WHfNbO₆ in P312, No. 149, on the lattice of WHfTiO6; PET-OMat-S (machine-learned potential) (remark: without LO-TO splitting); highest-frequency Γ mode without LO–TO splitting 694 cm^-1
Ba₂CuAgCd₂S₅ in Cm, No. 8; SG4; ΔEf -1.00 eV per atom
SnGe₄Si in Imm2, No. 44, at 3 GPa; HSE (remark: without LO-TO splitting); highest-frequency Γ mode without LO–TO splitting 397 cm^-1
rhombohedral bismuth ferrite, -2% biaxial strain in the (0001) plane; r²SCAN; highest spin magnetic moment among all atomic sites 3.862 Bohr magnetons; E_strained − E_unstrained 10.18 meV/atom; average in-plane normal stress (+ tensile, − compressive) -6.773 GPa [expt.: unstrained BiFeO3 (rhombohedrally distorted perovskite, R3c): ordered moment = 4.11 μB (single crystal, for Fe)]